Calculated properties

PW91 gives the B19 TiPt (001) surface [Pmma] (14.5 Å film) a density of states within about 0.2 eV of the Fermi energy of 1.001 states/eV per atom.

GGA-PBE gives Bi3SbSeTe5 [Cm] a mean atomic volume of 35 Å³/atom.

GGA-PBEsol predicts that the TiAs (11-20) surface [P63/mmc] (9.0 Å film) has a mean nearest-neighbour distance of 2.469 Å, a slab thickness between the outermost nuclei of 7.682 Å and a minimum distance between any two atoms of 2.411 Å.

GGA-PBE predicts that zinc-blende InP has a mean atomic volume of 26 Å³/atom. In the lab, it shows a volume of 25.03 Å³/atom (diffraction).

HSE06@PBE gives an ultrathin sheet of ordered In0.5Ga0.5Se0.5Te0.5 [R3m] (1 layer) a theoretical Eg of 1.0 eV.

WC gives Pd3Pt5Ge4Si4 [Cm] a density of states within about 0.4 eV of the Fermi energy of 0.279 states/eV per atom.

GGA-PBE predicts that the WC (001) surface [Cmcm] (7.4 Å film) has a density of states within about 0.2 eV of the Fermi energy of 0.571 states/eV per atom.

PBE+D3(BJ) predicts that AlBN2 [Pmc21] has a hole eff. mass (directional harmonic avg.) of 0.908 m₀.